Relaxed structures from a DFT study of Fe on Bi's site in SrBi2Ta2O9 (Cmc21)

They can include metastable forms and reference structures, such as a clean host or a free molecule. Learned potentials proposed many of the starting structures, and made any amorphous part.

A periodic cell (Bi15FeO72Sr8Ta16, atomic moments summing to 4.8 μB), relaxed in r2SCAN with forces of up to 0.17 eV/Å left:
112
Lattice="0 0 -11.1166 0 11.1055 -5.5583 12.5713 -2.7764 0" pbc="T T T"
O 10.476 8.389 -15.515
O 1.678 8.338 -15.425
O 6.254 8.489 -15.1
O 8.628 4.543 -14.108
O 3.933 7.361 -14.105
Ta 10.478 4.171 -14.016
O 0.013 6.665 -14.047
Ta 2.096 6.934 -14.005
Sr 0.011 9.735 -14.017
Bi 7.484 6.767 -13.528
Bi 4.966 9.541 -13.509
Bi 4.966 3.859 -13.36
O 10.45 2.686 -12.754
O 10.422 8.242 -12.752
O 2.198 5.439 -12.731
O 1.684 2.717 -12.642
O 10.881 5.496 -12.635
O 1.692 8.27 -12.633
O 6.269 5.42 -12.303
O 6.258 8.223 -12.34
O 6.156 2.519 -12.141
O 8.634 0.985 -11.353
O 0.002 4.407 -11.331
O 8.634 6.533 -11.284
O 3.949 9.315 -11.343
Ta 2.098 9.709 -11.257
O 0.017 9.981 -11.349
Sr 12.549 -1.424 -11.225
Ta 10.48 1.369 -11.246
O 3.924 3.561 -11.208
Ta 2.099 4.107 -11.224
Sr 0.007 6.917 -11.228
Ta 10.486 6.93 -11.249
Bi 7.462 -1.122 -10.764
Bi 7.623 4.438 -10.698
Bi 5.032 7.13 -10.737
Fe 5.291 1.895 -10.417
O 2.005 0.016 -9.961
O 10.449 2.84 -9.971
O 2.127 5.587 -9.963
O 10.481 8.39 -9.966
O 10.883 0.031 -9.861
O 1.599 2.799 -9.863
O 10.924 5.592 -9.873
O 1.708 8.363 -9.869
O 6.214 0.31 -9.683
O 6.291 8.455 -9.552
O 6.299 5.706 -9.533
O 6.392 3.016 -9.403
O 3.951 1.754 -8.921
O 8.666 4.621 -8.587
O 3.95 7.282 -8.557
Ta 10.449 -1.372 -8.464
O 8.616 -0.963 -8.539
O 0.014 1.143 -8.471
Ta 2.126 1.393 -8.521
Ta 10.501 4.178 -8.467
O 0.004 6.671 -8.547
Ta 2.101 6.939 -8.469
Sr 0.004 4.151 -8.431
Sr 0.003 9.722 -8.448
Bi 5 9.542 -7.977
Bi 7.521 1.246 -7.948
Bi 5.05 4.092 -7.896
Bi 7.559 6.817 -7.944
O 2.212 -0.078 -7.213
O 10.455 2.696 -7.196
O 2.116 5.467 -7.186
O 10.428 8.243 -7.192
O 10.868 -0.055 -7.075
O 1.819 2.706 -7.099
O 10.889 5.489 -7.076
O 1.682 8.257 -7.087
O 6.247 -0.092 -6.813
O 6.299 5.471 -6.767
O 6.264 8.215 -6.771
O 6.263 2.685 -6.724
O 8.617 1.016 -5.785
O 0.014 4.375 -5.782
O 8.632 6.521 -5.767
O 12.551 7.159 -5.783
O 3.925 9.302 -5.775
Sr 0.018 1.393 -5.696
Ta 10.467 1.369 -5.689
O 3.976 3.84 -5.732
Ta 2.114 4.146 -5.677
Sr 0.002 6.908 -5.662
Ta 10.478 6.918 -5.683
Ta 2.085 9.676 -5.687
Bi 7.529 -1.189 -5.199
Bi 5.006 7.148 -5.177
Bi 5.01 1.594 -5.14
Bi 7.526 4.35 -5.119
O 2.113 0.061 -4.412
O 10.487 2.843 -4.411
O 2.102 5.608 -4.393
O 10.882 0.039 -4.309
O 1.702 2.804 -4.312
O 10.892 5.582 -4.296
O 6.261 0.118 -4.023
O 6.269 5.7 -3.989
O 6.268 2.884 -3.897
O 8.627 -0.991 -3.042
O 0.001 1.136 -2.972
O 3.93 1.756 -2.994
Ta 10.465 -1.377 -2.912
Ta 2.079 1.379 -2.897
Sr 12.57 1.379 -2.889
Bi 7.483 1.223 -2.354
O 2.099 -0.104 -1.638
O 10.878 -0.064 -1.523
O 6.283 -0.193 -1.302

A periodic cell (Bi15FeO72Sr8Ta16, charge +2, atomic moments summing to 2.9 μB), relaxed in r2SCAN with forces of up to 0.24 eV/Å left:
112
Lattice="0 0 -11.1166 0 11.1055 -5.5583 12.5713 -2.7764 0" pbc="T T T"
O 10.497 8.379 -15.493
O 1.71 8.33 -15.421
O 6.198 8.582 -15.112
O 8.641 4.559 -14.105
O 3.944 7.365 -14.078
Ta 10.492 4.17 -14.013
O 0.034 6.66 -14.033
Ta 2.101 6.919 -13.987
Sr 0.015 9.724 -14.027
Bi 7.495 6.752 -13.514
Bi 4.884 9.481 -13.466
Bi 4.959 3.815 -13.344
O 10.489 2.687 -12.739
O 2.273 5.413 -12.722
O 10.405 8.263 -12.74
O 1.73 2.709 -12.64
O 10.889 5.502 -12.642
O 1.696 8.262 -12.625
O 6.295 5.358 -12.317
O 6.246 8.207 -12.322
O 6.057 2.422 -11.984
O 8.647 0.964 -11.387
Ta 10.467 1.354 -11.252
O 0.07 4.4 -11.321
O 8.638 6.49 -11.297
Ta 10.507 6.936 -11.257
O 3.953 9.286 -11.305
O 0.009 9.983 -11.345
Sr 12.56 -1.442 -11.231
Ta 2.069 4.097 -11.206
Sr 0 6.916 -11.224
Ta 2.096 9.701 -11.247
O 3.951 3.421 -11.084
Bi 7.364 -1.085 -10.833
Bi 7.676 4.502 -10.715
Bi 5.008 7.111 -10.701
Fe 5.186 2.059 -10.403
O 2.025 0.009 -9.964
O 10.478 2.815 -9.967
O 2.18 5.575 -9.962
O 10.91 0.014 -9.87
O 6.067 0.559 -9.878
O 1.595 2.787 -9.85
O 10.912 5.587 -9.878
O 1.71 8.358 -9.863
O 10.453 8.382 -9.949
O 6.299 8.447 -9.553
O 6.234 3.058 -9.474
O 6.327 5.702 -9.522
O 3.972 1.79 -9.007
O 8.65 4.562 -8.593
O 0.023 6.668 -8.559
O 3.963 7.278 -8.55
Ta 10.408 -1.354 -8.474
O 8.599 -0.911 -8.545
Ta 2.094 1.377 -8.517
Ta 10.504 4.175 -8.471
Ta 2.094 6.935 -8.463
O 0.073 1.136 -8.44
Sr 0.003 4.15 -8.433
Sr 0.005 9.714 -8.443
Bi 4.956 9.513 -8.002
Bi 7.517 1.271 -7.879
Bi 7.562 6.825 -7.926
Bi 4.962 4.162 -7.765
O 2.26 -0.099 -7.218
O 10.498 2.707 -7.192
O 2.138 5.452 -7.189
O 10.409 8.261 -7.174
O 10.883 -0.056 -7.091
O 1.888 2.694 -7.09
O 10.878 5.496 -7.089
O 1.69 8.243 -7.083
O 6.247 -0.119 -6.867
O 6.278 8.24 -6.76
O 6.242 2.708 -6.735
O 6.277 5.512 -6.738
O 8.617 1.045 -5.884
O 0.029 4.361 -5.791
O 12.552 7.142 -5.78
O 3.934 9.314 -5.825
Sr 0.021 1.398 -5.7
Ta 10.484 1.37 -5.701
O 3.995 3.883 -5.7
Ta 2.103 4.15 -5.662
O 8.634 6.501 -5.74
Sr 0.004 6.913 -5.662
Ta 10.485 6.915 -5.675
Ta 2.092 9.668 -5.684
Bi 7.497 -1.244 -5.272
Bi 4.987 7.178 -5.166
Bi 4.993 1.607 -5.109
Bi 7.535 4.4 -5.083
O 2.106 0.061 -4.418
O 10.488 2.822 -4.401
O 2.096 5.604 -4.382
O 10.873 0.038 -4.329
O 1.716 2.799 -4.31
O 10.904 5.564 -4.301
O 6.305 0.131 -4.101
O 6.256 5.736 -3.97
O 6.26 2.89 -3.833
O 12.563 -1.629 -2.977
O 8.644 -0.896 -3.026
O 3.942 1.729 -2.999
Ta 10.483 -1.378 -2.91
Ta 2.082 1.365 -2.895
Sr 0.01 4.145 -2.891
Bi 7.556 1.1 -2.457
O 2.076 -0.114 -1.647
O 10.913 -0.053 -1.528
O 6.298 -0.223 -1.413

A periodic cell (Bi15FeO72Sr8Ta16, charge +5, atomic moments summing to 2 μB), relaxed in r2SCAN with forces of up to 0.13 eV/Å left:
112
Lattice="0 0 -11.1166 0 11.1055 -5.5583 12.5713 -2.7764 0" pbc="T T T"
Bi 7.884 9.084 -16.436
O 10.621 8.428 -15.501
O 1.662 8.347 -15.437
O 6.357 8.355 -15.137
O 3.955 7.391 -14.146
Ta 10.481 4.167 -13.981
O 8.605 4.449 -14.046
O 0.028 6.684 -14.038
Ta 2.067 6.958 -14.007
Sr 0.003 9.748 -14.008
Bi 4.97 4.005 -13.53
Bi 7.53 6.728 -13.49
Bi 4.953 9.471 -13.378
O 10.478 2.675 -12.745
O 2.259 5.479 -12.731
O 10.464 8.258 -12.739
O 1.761 2.749 -12.645
O 10.87 5.509 -12.628
O 1.707 8.301 -12.648
O 6.245 5.402 -12.293
O 6.274 8.148 -12.304
O 6.013 2.544 -12.198
O 8.591 1.045 -11.39
O 3.98 9.274 -11.373
O 0.068 4.451 -11.324
O 8.629 6.485 -11.279
Ta 2.098 9.729 -11.254
O 0.034 9.997 -11.328
Ta 10.407 1.346 -11.24
Sr 0.004 1.36 -11.236
O 3.982 3.646 -11.159
Ta 1.983 4.181 -11.23
Sr 12.564 4.197 -11.223
Ta 10.486 6.957 -11.235
O 5.444 0.409 -10.826
Bi 7.66 4.405 -10.765
Bi 5.018 7.013 -10.791
Fe 5.009 2.298 -10.623
O 2.017 0.006 -9.973
O 10.482 2.85 -9.985
O 1.649 2.828 -9.874
O 2.169 5.627 -9.95
O 10.905 5.618 -9.854
O 1.744 8.385 -9.869
O 10.405 8.416 -9.943
O 10.89 0.047 -9.849
O 6.285 2.853 -9.597
O 6.292 5.606 -9.551
O 6.275 8.335 -9.536
O 3.998 1.789 -9.226
O 8.605 4.523 -8.662
O 8.577 -1.156 -8.646
Ta 10.409 -1.367 -8.466
Ta 2.093 1.385 -8.532
Ta 10.467 4.161 -8.493
O -0.001 6.713 -8.519
Ta 2.045 6.949 -8.453
O 3.952 7.354 -8.461
Sr 0.001 9.743 -8.463
O 0.14 1.192 -8.413
Sr 0.004 4.152 -8.423
Bi 7.543 6.739 -8.084
Bi 4.864 9.293 -7.976
Bi 5.07 4.094 -7.761
Bi 7.625 1.234 -7.683
O 2.332 -0.067 -7.23
O 10.44 2.707 -7.206
O 2.118 5.49 -7.171
O 10.457 8.3 -7.167
O 10.802 -0.046 -7.093
O 1.983 2.731 -7.115
O 10.718 5.511 -7.059
O 1.643 8.29 -7.097
O 6.348 8.248 -6.806
O 6.284 -0.124 -6.717
O 6.371 2.722 -6.69
O 6.342 5.505 -6.749
O 8.608 1.085 -5.769
O 0.006 4.343 -5.81
O 12.535 7.143 -5.796
O 3.918 9.171 -5.82
Sr 0.027 1.426 -5.697
Ta 10.542 1.396 -5.673
O 4.059 3.916 -5.693
Ta 2.169 4.151 -5.672
Sr 0.001 6.907 -5.666
Ta 10.563 6.914 -5.676
Ta 2.103 9.668 -5.69
O 8.582 7.001 -5.556
Bi 7.536 4.306 -5.06
Bi 4.951 7.072 -5.105
Bi 7.526 -1.231 -5.021
Bi 5.005 1.503 -5.014
O 2.153 0.08 -4.423
O 10.518 2.85 -4.403
O 2.113 5.617 -4.393
O 10.843 0.05 -4.308
O 1.726 2.822 -4.33
O 10.83 5.583 -4.294
O 6.328 2.866 -3.877
O 6.206 5.577 -3.899
O 6.269 0.097 -3.82
O 0.008 1.181 -2.985
O 3.948 1.79 -3.049
Ta 10.479 -1.355 -2.883
O 8.607 -0.886 -2.888
Ta 2.088 1.392 -2.891
Sr 0.015 4.162 -2.905
Bi 7.57 1.307 -2.333
O 2.118 -0.093 -1.64
O 10.917 -0.026 -1.503
O 6.116 -0.046 -0.715

A periodic cell (Bi15FeO72Sr8Ta16, charge +5, atomic moments summing to 3.7 μB), relaxed in r2SCAN with forces of up to 0.41 eV/Å left:
112
Lattice="0 0 -11.1166 0 11.1055 -5.5583 12.5713 -2.7764 0" pbc="T T T"
Bi 7.895 9.099 -16.427
O 10.582 8.432 -15.508
O 1.668 8.348 -15.438
O 6.364 8.36 -15.131
O 8.609 4.456 -14.056
O 3.957 7.391 -14.15
Ta 10.484 4.169 -13.982
O 0.035 6.692 -14.05
Ta 2.072 6.96 -14.014
Sr 0.005 9.742 -14.017
Bi 4.966 4.005 -13.542
Bi 7.531 6.725 -13.49
Bi 4.964 9.466 -13.385
O 10.511 2.685 -12.74
O 2.255 5.478 -12.737
O 10.457 8.258 -12.739
O 1.758 2.745 -12.644
O 10.872 5.513 -12.63
O 1.704 8.298 -12.648
O 6.26 5.383 -12.302
O 6.271 8.14 -12.301
O 5.926 2.474 -12.215
O 6.263 -0.099 -11.679
O 8.604 1.07 -11.389
O 3.976 9.27 -11.366
O 0.084 4.445 -11.322
O 8.629 6.466 -11.276
Ta 2.098 9.723 -11.256
O 0.025 9.995 -11.336
Sr 12.567 -1.417 -11.241
Ta 10.415 1.35 -11.241
Ta 1.995 4.178 -11.234
Sr 12.565 4.191 -11.23
Ta 10.497 6.956 -11.237
O 3.991 3.644 -11.137
Bi 7.675 4.422 -10.756
Bi 5.022 7.021 -10.777
O 5.638 0.396 -10.635
Fe 4.987 2.278 -10.631
O 1.98 0.002 -9.977
O 10.503 2.851 -9.983
O 2.165 5.637 -9.953
O 10.897 0.05 -9.854
O 1.636 2.828 -9.873
O 10.909 5.617 -9.857
O 1.728 8.388 -9.87
O 10.413 8.416 -9.946
O 6.239 2.875 -9.628
O 6.303 5.615 -9.545
O 6.272 8.347 -9.531
O 3.975 1.743 -9.259
O 8.615 4.53 -8.655
O 8.576 -1.124 -8.645
Ta 10.41 -1.361 -8.466
Ta 2.075 1.38 -8.536
Ta 10.472 4.16 -8.493
O 0.009 6.71 -8.506
Ta 2.045 6.952 -8.456
Sr 12.568 6.967 -8.46
O 3.951 7.389 -8.473
O 0.117 1.188 -8.422
Sr 0.003 4.153 -8.43
Bi 7.542 6.747 -8.062
Bi 4.872 9.31 -7.977
Bi 5.065 4.096 -7.77
Bi 7.628 1.224 -7.694
O 2.313 -0.071 -7.232
O 10.435 2.706 -7.205
O 2.143 5.489 -7.179
O 10.447 8.301 -7.174
O 10.813 -0.044 -7.093
O 1.964 2.727 -7.12
O 10.727 5.509 -7.066
O 1.647 8.29 -7.097
O 6.353 8.262 -6.798
O 6.284 -0.13 -6.722
O 6.369 2.727 -6.706
O 6.323 5.511 -6.741
O 8.61 1.081 -5.784
O 0.007 4.359 -5.821
O 12.525 7.145 -5.803
O 3.92 9.193 -5.811
Sr 0.023 1.421 -5.697
Ta 10.545 1.396 -5.674
O 4.049 3.882 -5.691
Ta 2.162 4.15 -5.673
Sr 0 6.923 -5.664
Ta 10.548 6.908 -5.679
Ta 2.104 9.669 -5.695
O 8.571 6.949 -5.59
Bi 7.535 4.318 -5.062
Bi 4.95 7.085 -5.108
Bi 7.528 -1.232 -5.033
Bi 4.998 1.525 -5.041
O 2.137 0.08 -4.427
O 10.515 2.85 -4.404
O 2.111 5.614 -4.397
O 10.849 0.052 -4.309
O 1.696 2.825 -4.335
O 10.837 5.582 -4.291
O 6.324 2.871 -3.877
O 6.203 5.582 -3.9
O 6.257 0.096 -3.834
O 3.925 1.811 -3.089
O 0.001 1.178 -2.975
Ta 10.473 -1.351 -2.885
O 8.603 -0.875 -2.892
Ta 2.076 1.395 -2.898
Sr 0.013 4.167 -2.901
Bi 7.523 1.286 -2.319
O 2.122 -0.091 -1.643
O 10.914 -0.023 -1.506

A periodic cell (Bi15FeO72Sr8Ta16, charge +4, atomic moments summing to 2.9 μB), relaxed in r2SCAN with forces of up to 0.37 eV/Å left:
112
Lattice="0 0 -11.1166 0 11.1055 -5.5583 12.5713 -2.7764 0" pbc="T T T"
Bi 7.834 9.153 -16.448
O 10.629 8.433 -15.503
O 1.665 8.35 -15.434
O 6.339 8.387 -15.144
O 3.951 7.381 -14.157
O 0.032 6.686 -14.052
Ta 10.479 4.17 -13.977
O 8.611 4.486 -14.034
Ta 2.067 6.955 -14.008
Sr 0.007 9.751 -14.014
Bi 4.954 4.002 -13.488
Bi 7.531 6.723 -13.476
Bi 4.944 9.471 -13.394
O 10.505 2.682 -12.742
O 2.257 5.477 -12.733
O 10.458 8.251 -12.746
O 1.744 2.741 -12.649
O 10.885 5.511 -12.627
O 1.702 8.297 -12.647
O 6.248 5.406 -12.279
O 6.268 8.161 -12.302
O 6.011 2.548 -12.153
O 3.973 9.268 -11.373
O 8.626 1.056 -11.349
O 0.084 4.438 -11.328
O 8.632 6.485 -11.283
Ta 2.094 9.727 -11.254
O 0.037 10.005 -11.337
Sr 0.011 1.36 -11.231
Ta 10.447 1.353 -11.236
O 3.96 3.614 -11.163
Ta 2.028 4.167 -11.226
Sr 0.002 6.958 -11.222
Ta 10.487 6.951 -11.237
O 5.383 0.396 -10.901
Bi 5.016 7.043 -10.772
Bi 7.644 4.373 -10.731
Fe 5.022 2.219 -10.605
O 2.015 0.005 -9.974
O 10.51 2.853 -9.984
O 10.416 8.415 -9.951
O 1.646 2.822 -9.868
O 2.163 5.628 -9.945
O 10.918 5.623 -9.855
O 1.733 8.384 -9.871
O 10.915 0.049 -9.847
O 6.287 2.888 -9.547
O 6.295 5.622 -9.535
O 6.28 8.349 -9.534
O 4.001 1.751 -9.179
O 8.586 -1.133 -8.656
O 8.624 4.53 -8.654
Ta 10.417 -1.361 -8.466
Ta 2.105 1.383 -8.529
Ta 10.485 4.167 -8.487
O 0.007 6.713 -8.511
Ta 2.058 6.955 -8.453
Sr 12.57 6.97 -8.455
O 3.95 7.38 -8.464
O 0.135 1.184 -8.406
Sr 0.019 4.153 -8.422
Bi 7.56 6.754 -8.063
Bi 4.87 9.34 -7.958
Bi 5.102 4.081 -7.825
Bi 7.617 1.245 -7.711
O 2.333 -0.073 -7.228
O 10.444 2.708 -7.21
O 2.125 5.494 -7.171
O 10.487 8.294 -7.177
O 10.812 -0.049 -7.087
O 1.968 2.732 -7.111
O 10.733 5.509 -7.057
O 1.637 8.287 -7.098
O 6.273 -0.124 -6.759
O 6.354 5.497 -6.75
O 6.341 8.24 -6.808
O 6.381 2.729 -6.684
O 8.607 1.09 -5.799
O 12.565 1.576 -5.806
O 12.543 7.143 -5.798
O 3.905 9.159 -5.833
Sr 0.026 1.428 -5.697
Ta 10.539 1.4 -5.672
O 4.059 3.908 -5.684
Sr 12.57 4.141 -5.662
Ta 2.189 4.151 -5.675
Ta 10.543 6.921 -5.669
Ta 2.094 9.669 -5.692
O 8.582 7.015 -5.599
Bi 7.506 -1.221 -5.05
Bi 4.951 7.067 -5.104
Bi 4.998 1.529 -5.019
Bi 7.517 4.296 -5.043
O 2.157 0.08 -4.427
O 10.5 2.862 -4.406
O 2.109 5.618 -4.395
O 10.825 0.053 -4.301
O 1.719 2.824 -4.334
O 10.832 5.589 -4.288
O 6.238 0.08 -3.864
O 6.31 2.874 -3.855
O 6.211 5.597 -3.893
O 0.012 1.179 -2.994
O 3.94 1.794 -3.046
Ta 10.468 -1.357 -2.885
O 8.59 -0.944 -2.867
Ta 2.077 1.394 -2.894
Sr 0.017 4.163 -2.898
Bi 7.484 1.225 -2.222
O 2.122 -0.097 -1.645
O 10.913 -0.035 -1.505
O 6.192 -0.113 -0.769

A periodic cell (Bi15FeO72Sr8Ta16, charge +4, atomic moments summing to 4.7 μB), relaxed in r2SCAN with forces of up to 0.24 eV/Å left:
112
Lattice="0 0 -11.1166 0 11.1055 -5.5583 12.5713 -2.7764 0" pbc="T T T"
Bi 7.883 9.11 -16.426
O 10.611 8.436 -15.517
O 1.661 8.355 -15.436
O 6.348 8.374 -15.145
O 3.954 7.376 -14.153
O 0.024 6.696 -14.053
Ta 10.482 4.173 -13.977
O 8.611 4.479 -14.031
Ta 2.07 6.962 -14.018
Sr 0.009 9.752 -14.006
Bi 4.95 4.006 -13.496
Bi 7.549 6.701 -13.459
Bi 4.962 9.471 -13.395
O 10.496 2.681 -12.75
O 2.223 5.479 -12.741
O 1.707 8.298 -12.65
O 10.478 8.251 -12.746
O 1.708 2.741 -12.648
O 10.881 5.515 -12.623
O 6.25 5.4 -12.271
O 6.27 8.151 -12.306
O 6.006 2.549 -12.159
O 8.612 1.064 -11.383
O 3.975 9.262 -11.377
O 0.052 4.446 -11.324
O 8.629 6.503 -11.281
Ta 2.095 9.73 -11.253
O 0.049 10.004 -11.333
Sr 12.57 -1.414 -11.231
Ta 10.431 1.354 -11.239
O 3.929 3.655 -11.22
Ta 1.997 4.173 -11.234
Sr 0.001 6.967 -11.229
Ta 10.474 6.952 -11.235
O 5.569 0.312 -10.785
Bi 5.035 7.024 -10.797
Bi 7.632 4.327 -10.695
Fe 4.992 2.279 -10.616
O 2.004 0.008 -9.978
O 10.478 2.863 -9.987
O 2.141 5.634 -9.95
O 10.417 8.421 -9.955
O 1.626 2.829 -9.873
O 10.92 5.624 -9.856
O 1.735 8.387 -9.866
O 10.896 0.056 -9.847
O 6.335 2.906 -9.488
O 6.287 5.617 -9.519
O 6.275 8.346 -9.542
O 3.987 1.77 -9.193
O 8.585 -1.168 -8.676
O 8.629 4.557 -8.643
Ta 10.421 -1.367 -8.467
Ta 2.103 1.389 -8.535
Ta 10.484 4.163 -8.49
O 0 6.705 -8.51
Ta 2.05 6.949 -8.452
O 3.948 7.376 -8.466
Sr 0 9.746 -8.463
O 0.122 1.191 -8.423
Sr 0.008 4.146 -8.418
Bi 7.56 6.75 -8.063
Bi 4.879 9.298 -7.977
Bi 5.143 4.078 -7.862
Bi 7.618 1.257 -7.699
O 2.323 -0.066 -7.232
O 10.426 2.705 -7.21
O 2.131 5.489 -7.172
O 10.459 8.291 -7.185
O 10.795 -0.049 -7.088
O 1.956 2.732 -7.114
O 10.741 5.506 -7.059
O 1.637 8.286 -7.099
O 6.275 -0.122 -6.754
O 6.342 8.227 -6.804
O 6.378 2.723 -6.659
O 6.373 5.483 -6.75
O 8.604 1.084 -5.776
O 12.557 1.58 -5.814
O 12.534 7.149 -5.803
O 3.907 9.171 -5.827
Sr 0.021 1.426 -5.7
Ta 10.538 1.4 -5.67
Ta 2.194 4.144 -5.672
Sr 0.002 6.913 -5.657
Ta 10.555 6.913 -5.676
Ta 2.102 9.672 -5.696
O 4.048 3.863 -5.639
O 8.584 6.978 -5.589
Bi 7.527 4.3 -5.055
Bi 4.968 7.058 -5.11
Bi 7.519 -1.212 -5.044
Bi 4.988 1.556 -5.022
O 2.165 0.086 -4.424
O 10.499 2.863 -4.407
O 2.096 5.619 -4.401
O 10.839 0.057 -4.301
O 1.694 2.823 -4.332
O 10.836 5.591 -4.286
O 6.218 5.592 -3.902
O 6.25 0.096 -3.845
O 6.322 2.87 -3.849
O 0 1.167 -2.992
O 3.925 1.824 -3.044
Ta 10.471 -1.354 -2.888
O 8.598 -0.898 -2.893
Ta 2.069 1.402 -2.894
Sr 0.009 4.172 -2.903
Bi 7.515 1.276 -2.294
O 2.116 -0.091 -1.645
O 10.911 -0.035 -1.505
O 6.24 -0.123 -0.72

A periodic cell (Bi15FeO72Sr8Ta16, charge +5, net moment 2 μB), relaxed in HSE06 with forces of up to 0.61 eV/Å left:
112
Lattice="0 0 -11.1166 0 11.1055 -5.5583 12.5713 -2.7764 0" pbc="T T T"
Bi 7.957 9 -16.403
O 1.648 8.351 -15.462
O 10.656 8.392 -15.497
O 6.388 8.337 -15.162
O 3.929 7.349 -14.19
O 8.627 4.354 -14.09
O 0.018 6.712 -14.053
Ta 10.515 4.164 -13.995
Ta 2.058 6.964 -14.024
Sr 0.013 9.757 -14.017
Bi 7.484 6.716 -13.47
Bi 4.919 3.971 -13.431
Bi 4.97 9.499 -13.295
O 10.503 2.697 -12.747
O 1.683 2.752 -12.677
O 2.174 5.495 -12.75
O 10.861 5.525 -12.661
O 1.721 8.312 -12.679
O 10.519 8.274 -12.719
O 6.269 5.353 -12.289
O 6.223 8.084 -12.337
O 5.968 2.443 -12.193
O 6.07 -0.169 -11.474
O 8.598 1.069 -11.486
O 3.968 9.307 -11.386
Ta 10.411 1.344 -11.26
O 3.9 3.689 -11.298
O 0.018 4.446 -11.328
O 8.655 6.491 -11.266
Sr 0.003 6.968 -11.255
Ta 2.077 9.737 -11.259
O 0.06 9.988 -11.347
Sr 12.563 -1.416 -11.24
Ta 1.945 4.181 -11.247
Ta 10.488 6.948 -11.243
Bi 5.044 7.004 -10.772
Bi 7.704 4.417 -10.706
Fe 4.986 2.421 -10.553
O 5.571 0.269 -10.476
O 2.021 0.011 -9.986
O 10.465 2.831 -9.978
O 2.118 5.622 -9.962
O 10.855 0.03 -9.884
O 1.618 2.831 -9.91
O 10.938 5.599 -9.891
O 1.753 8.383 -9.893
O 10.441 8.384 -9.937
O 6.312 2.893 -9.566
O 6.356 5.669 -9.579
O 6.252 8.375 -9.559
O 3.978 1.878 -9.189
O 8.61 -1.263 -8.694
O 8.652 4.567 -8.658
Ta 10.429 -1.386 -8.478
Ta 2.086 1.401 -8.542
Sr 12.557 1.367 -8.455
Ta 10.5 4.153 -8.508
O 0.005 6.718 -8.531
Ta 2.036 6.94 -8.464
O 3.945 7.348 -8.476
Sr 0.014 9.73 -8.489
O 0.136 1.212 -8.443
Bi 7.545 6.723 -8.048
Bi 4.842 9.231 -7.975
Bi 5.047 4.076 -7.681
Bi 7.588 1.253 -7.618
O 2.306 -0.04 -7.243
O 10.471 2.738 -7.196
O 2.112 5.505 -7.183
O 10.456 8.324 -7.152
O 10.772 -0.032 -7.129
O 1.957 2.747 -7.145
O 10.755 5.532 -7.095
O 1.656 8.296 -7.127
O 6.361 5.486 -6.766
O 6.351 8.27 -6.828
O 6.284 -0.134 -6.714
O 6.329 2.699 -6.664
O 0.011 4.33 -5.862
O 8.619 1.138 -5.758
O 12.544 7.145 -5.821
O 3.899 9.2 -5.833
Sr 0.017 1.414 -5.727
Ta 10.555 1.39 -5.687
O 4.016 3.902 -5.697
Ta 2.124 4.147 -5.679
Sr 0.012 6.896 -5.687
Ta 10.601 6.898 -5.696
Ta 2.093 9.675 -5.698
O 8.618 6.956 -5.552
Bi 7.532 4.329 -5.013
Bi 4.965 7.08 -5.046
Bi 7.557 -1.196 -4.896
Bi 4.994 1.516 -4.939
O 2.14 0.078 -4.428
O 1.691 2.816 -4.356
O 10.579 2.816 -4.401
O 2.051 5.608 -4.41
O 10.87 0.035 -4.348
O 10.841 5.561 -4.327
O 6.307 2.89 -3.857
O 6.238 5.608 -3.912
O 6.333 0.179 -3.753
O 12.57 -1.619 -3.008
O 8.656 -0.888 -2.958
O 3.899 1.817 -3.045
Ta 10.514 -1.366 -2.894
Ta 2.047 1.395 -2.894
Sr 0.001 4.185 -2.917
Bi 7.641 1.494 -2.398
O 2.092 -0.074 -1.646
O 10.92 -0.019 -1.536
